Simulation summary

Within r2SCAN+SOC, Hf2CS MAX phase is found to have a volume of 14.8 Å³ per atom.
Within PET-OMat-S+D3(BJ) (machine-learned potential), monoclinic Ca3Sr3GeO8 [No. 12] ((001) in-plane biaxial strain of -3%) is found to have a volume of 14.8 Å³ per atom.
Within HISS, tetragonal Zn3SrSi [No. 107] is found to have a volume of 19.6 Å³ per atom.
Within r2SCAN meta-GGA, tetragonal GaYOSe2 [No. 129] is found to have a lowest optical phonon at the zone centre (negative if imaginary) of -125.8 cm⁻¹.
Within r2SCAN meta-GGA, trigonal ordered Sn0.375Ge0.25Si0.375 [No. 156] (2 GPa) is found to have a density of states within about 0.2 eV of the Fermi level of 0.150 states/eV per atom.
Au [Im-3m] was studied in DFT (PBEsol), where its volume equals 17.0 Å³ per atom. As measured, Au (Fm-3m) has a volume of 16.96 Å³/atom (diffraction).
rhombohedral ordered ZnSe0.25Te0.75 [No. 166] was studied in r2SCAN meta-GGA, where its energy of formation equals -0.28 eV per atom.
rhombohedral SrRaBr4 [No. 166] was studied in DFT (PBEsol), where its elastic Debye temperature equals 141.9 K.
Within HSE06 hybrid DFT, monoclinic Bi3Y3La3TeSe2 [No. 8] is found to have an energy of formation of -1.57 eV per atom.
tetragonal BiTeO [No. 139] was studied in SG4, where its density of states within about 0.2 eV of the Fermi level equals 0.137 states/eV per atom.
tetragonal Ga2SiTe [No. 122] (+1% [001] uniaxial strain) was studied in r2SCAN meta-GGA (remark: without LO-TO splitting), where its top optical phonon equals 406 cm⁻¹.
orthorhombic NbTaC [No. 69] was studied in SevenNet-l3i5 (machine-learned potential), where its energy of formation equals -0.13 eV per atom.
Within r2SCAN meta-GGA, La2Ru4ZnGe3 [P-4m2] is found to have a density of 8.625 g/cm³, a mean distance to the nearest neighbour of 2.629 Å, a lattice constant a of 4.353 Å, a lattice constant c of 9.810 Å and a mean distance from the Ru site to its first shell of neighbours of 2.488 Å.
monoclinic ZrBaAsPO8 [No. 8] ((001) in-plane biaxial strain of -1.6%) was studied in PET-OMAD-S+D3(BJ) (machine-learned potential), where its energy relative to the unstrained cell equals 2.826 meV/atom and its mean in-plane stress, positive in tension equals -1.907 GPa.
tetragonal NiYSi [No. 129] was studied in DFT (PBEsol), where its resistivity times mean free path, ρλ (in the basal plane) equals 10.92 10⁻¹⁶ Ω m², its resistivity times mean free path, ρλ (along c) equals 18.07 10⁻¹⁶ Ω m², its Poisson's ratio (Hill average) equals 0.276, its longitudinal speed of sound in a polycrystal equals 5.651 km/s, its transverse speed of sound in a polycrystal equals 3.144 km/s and its elastic Debye temperature equals 403.5 K.
Within DFT (PBEsol), rhombohedral Cd3Mg2S3Te2 [No. 160] (+0.8% [11-20] uniaxial strain) is found to have an energy relative to the unstrained cell of 0.244 meV/atom and a uniaxial stress, positive in tension of 0.353 GPa.
Within MACE-MPA-0 (machine-learned potential), tetragonal CdMnV [No. 107] is found to have a shear modulus (Hill average) of 56.21 GPa, a Young's modulus (Hill average) of 141.0 GPa, an elastic constant C11 of 161.1 GPa, an elastic constant C12 of 69.60 GPa, an elastic constant C13 of 69.48 GPa and an elastic constant C33 of 126.0 GPa.
Within r2SCAN meta-GGA, Ru7Pt [Fmm2] is found to have a volume of 13.7 Å³ per atom.
Within r2SCAN meta-GGA, trigonal Zn2In7 [No. 162] (remark: doubtful: it relaxed to a cell whose proportions differ from the given one's by over 8%) is found to have an energy of formation of 0.06 eV per atom.
tetragonal Pb4S2SeTe [No. 121] was studied in r2SCAN meta-GGA, where its computed smallest direct gap equals 0.774 eV.
Within HSE06 hybrid DFT, orthorhombic ordered Sn0.5Ge0.5 [No. 51] (2 GPa) is found to have a computed band gap of 0.00 eV.
monoclinic Zn3Cd3S2Te4 [No. 8] ((001) in-plane biaxial strain of +0.5%) was studied in r2SCAN meta-GGA (remark: without LO-TO splitting), where its top optical phonon equals 274 cm⁻¹.
Within r2SCAN meta-GGA, Ba2ZnSbO6 [Fm-3m] (on the lattice of Ba2MgSbO6) (remark: doubtful) is found to have a resistivity at 300 K of 91.0 μΩ cm.
Within DFT (PBEsol), tetragonal MgCa4La [No. 123] is found to have a volume of 36.2 Å³ per atom.